DFT (PBEsol) predicts that potassium azide (P4/mmm) has a calculated lowest direct bandgap of 3.541 eV.
hybrid DFT (HSE06) gives In3AlSbAs3 (Pmm2) (at 2 GPa) a calculated lowest direct bandgap of 0.725 eV.
DFT (r2SCAN) predicts that CuAl3 (Pmmn) has an electronic DOS in a window of about ±0.2 eV centered on the Fermi energy of 0.283 states/eV per atom.
rVV10 gives iron monotelluride (Fm-3m) (remark: not the ground state; without LO-TO splitting) a highest Γ-point phonon frequency of 113 1/cm.
DFT (PBEsol) predicts that LiFeO6Cl (P312) has a min. optical phonon freq. at Γ (imag. as negative) of -82.18 1/cm.
r2SCAN+rVV10 gives 2H-tungsten disulphide (P63/mmc) a mean atomic volume of 18.1 Å3/atom. In experiments on it, the volume is 17.68 Å³/atom (diffraction).
DFT (r2SCAN) gives Mg4S3O5 (R3) a D_calc of 2.986 g/cm^3, an average nearest-neighbor distance of 1.809 Å, an a of 7.513 Å, a cell length c of 9.329 Å, a nearest-neighbor distance averaged over O atoms of 1.640 Å and a nearest-neighbor distance averaged over S atoms of 1.716 Å.
HSEsol+SOC gives Y5Mg (P-6m2) (in the Ca5Mg lattice) an electronic DOS in a window of about ±0.2 eV centered on the Fermi energy of 1.552 states/eV per atom.